DFT results

rutile SnO2 (P4_2/mnm) was studied in PET-MAD (a learned potential that was trained on r2SCAN), at its own relaxed structure and not DFT's, where its atomic volume equals 12.1 Å³/atom. In experiments on it, the volume is 11.91 Å³/atom (diffraction).

KBaB5O9 (P21/c) was studied in r2SCAN+D4, where its lattice parameter along the a axis equals 6.677 angstrom, its unit-cell parameter b equals 14.451 angstrom, its c-axis length equals 8.408 angstrom and its β equals 104.55 deg.